crystal, symmetry, system, measured, method, volume [Å^3/atom]
LiCuZr₄Sb₆, I4̄2m, -2% uniaxial deformation along [110], -, vdW-DF-cx, 22.3
MgNiHfO₄, P4₁22, -, -, PBE+U, 11.8
NaBaNbBiO₆, F4̄3m, under 8 GPa pressure, -, DFT-PBE, 14.4
HfSnSe₄, P3m1, under 1.5 GPa pressure, -, PET-OMat-S+D3(BJ) (machine-learned potential), 24.3
HfZr2TiSe8, Amm2, -, -, DFT-PBEsol, 25.6
ordered Sn₀.₆₂₅Si₀.₃₇₅, P1, -2.4% (001) biaxial strain, -, SevenNet-0 (machine-learned potential), 26.9
SiO2, P6222, +3% biaxial strain in the (0001) plane, unstrained SiO2 (P6222): volume 13.23 Å³/atom (diffraction), non-SCC DFTB (tight binding), 13.3
Heusler TiFe2Sn, Fm-3m, -1.6% biaxial strain in the (001) plane, unstrained TiFe2Sn (Fm-3m): volume 14.01 Å³/atom (diffraction), DFT-PBEsol, 13.0